Calculated properties

Within r²SCAN, Ba$_{6}$HfMnMo$_{2}$O$_{18}$Zn$_{2}$ (I4/mmm, No. 139) is found to have a maximum on-site magnetic moment of 2.48 Bohr magnetons, a saturation magnetization of 0.00 T and an energetic preference for ferromagnetism over the lowest-lying alternative ordering of -8 meV per magnetic atom.
Within r²SCAN, AuIrMn$_{2}$ (P4/nmm, No. 129) is found to have a maximum on-site magnetic moment of 3.90 Bohr magnetons, a saturation magnetization of 0.00 T, an abs(P(E$_{F}$)) of 0.00 % and an energetic preference for ferromagnetism over the lowest-lying alternative ordering of -231 meV per magnetic atom.
GdNbO$_{6}$Ti (Pna2$_{1}$, No. 33) was studied in r²SCAN (remark: the magnetic order is undecided), where its maximum on-site magnetic moment equals 6.88 Bohr magnetons, its saturation magnetization equals 0.00 T and its energetic preference for ferromagnetism over the lowest-lying alternative ordering equals -1 meV per magnetic atom.
LiCa2Rh2 (Immm) was studied in r²SCAN, where its maximum on-site magnetic moment equals 0.52 Bohr magnetons, its saturation magnetization equals 0.00 T, its abs(P(E$_{F}$)) equals 0.00 % and its energetic preference for ferromagnetism over the lowest-lying alternative ordering equals -8 meV per magnetic atom.
Within r²SCAN, FeGeMn$_{2}$ (F$\bar{4}$3m, No. 216) is found to have a maximum on-site magnetic moment of 3.26 Bohr magnetons, a saturation magnetization of 0.00 T, an abs(P(E$_{F}$)) of 0.00 % and an energetic preference for ferromagnetism over the lowest-lying alternative ordering of -149 meV per magnetic atom.
Ba$_{6}$Cr$_{5}$O$_{24}$V (P2$_{1}$/m, No. 11) was studied in r2SCAN+U (remark: the magnetic order is undecided), where its maximum on-site magnetic moment equals 0.61 Bohr magnetons, its saturation magnetization equals 0.02 T and its energetic preference for ferromagnetism over the lowest-lying alternative ordering equals 0.0 meV per magnetic atom.
GaIrO4 (Cmmm) was studied in r²SCAN, where its maximum on-site magnetic moment equals 0.70 Bohr magnetons, its saturation magnetization equals 0.00 T, its abs(P(E$_{F}$)) equals 0.00 % and its energetic preference for ferromagnetism over the lowest-lying alternative ordering equals -68 meV per magnetic atom.
Within r2SCAN+U, Ac4Co3WO12 (P21/c) is found to have a maximum on-site magnetic moment of 2.57 Bohr magnetons, a saturation magnetization of 0.00 T and an energetic preference for ferromagnetism over the lowest-lying alternative ordering of -53 meV per magnetic atom.
O$_{10}$V$_{3}$W (Pm, No. 6) was studied in r²SCAN (remark: the magnetic order is undecided), where its maximum on-site magnetic moment equals 0.33 Bohr magnetons, its saturation magnetization equals 0.00 T, its abs(P(E$_{F}$)) equals 0.00 % and its energetic preference for ferromagnetism over the lowest-lying alternative ordering equals -3 meV per magnetic atom.
Within r2SCAN+U, NiO$_{3}$Te (P6$_{3}$, No. 173) is found to have a maximum on-site magnetic moment of 1.70 Bohr magnetons, a saturation magnetization of 0.00 T and an energetic preference for ferromagnetism over the lowest-lying alternative ordering of -1.7 meV per magnetic atom. Experiment gives NiO3Te (Pnma) an ordered moment of 1.88 μB (for Ni, along b, 2.5 K, neutron powder diffraction).
Ti2FeCo3GaGe (Cmme) was studied in r²SCAN, where its maximum on-site magnetic moment equals 1.45 Bohr magnetons, its saturation magnetization equals 0.00 T and its abs(P(E$_{F}$)) equals 0.00 %.
CuO$_{5}$Se$_{2}$ (C2/c, No. 15) was studied in r2SCAN+U+rVV10, where its maximum on-site magnetic moment equals 0.69 Bohr magnetons, its saturation magnetization equals 0.00 T and its energetic preference for ferromagnetism over the lowest-lying alternative ordering equals -17 meV per magnetic atom. Experimentally, it has an ordered moment of 0.52 μB (monoclinic, single crystal, for Cu, 6 K, single-crystal neutron diffraction).
Within r2SCAN+U, O$_{6}$TaTiV (P4$_{2}$nm, No. 102) is found to have a maximum on-site magnetic moment of 1.52 Bohr magnetons, a saturation magnetization of 0.00 T and an energetic preference for ferromagnetism over the lowest-lying alternative ordering of -2 meV per magnetic atom.
Fe$_{9}$GaGe$_{2}$ (P4/mmm, No. 123) was studied in r²SCAN, where its maximum on-site magnetic moment equals 2.69 Bohr magnetons, its saturation magnetization equals 1.81 T, its abs(P(E$_{F}$)) equals 19 % and its energetic preference for ferromagnetism over the lowest-lying alternative ordering equals 83 meV per magnetic atom.
AlO$_{48}$W$_{12}$Y$_{11}$ (Cm, No. 8) was studied in r2SCAN+U (remark: the magnetic order is undecided), where its maximum on-site magnetic moment equals 0.43 Bohr magnetons, its saturation magnetization equals 0.15 T and its energetic preference for ferromagnetism over the lowest-lying alternative ordering equals 0.0 meV per magnetic atom.
VCr$_{2}$C$_{2}$H (P$\bar{3}$m1, No. 164) was studied in r²SCAN, where its maximum on-site magnetic moment equals 1.81 Bohr magnetons, its saturation magnetization equals 0.00 T, its abs(P(E$_{F}$)) equals 0.00 % and its energetic preference for ferromagnetism over the lowest-lying alternative ordering equals -99 meV per magnetic atom.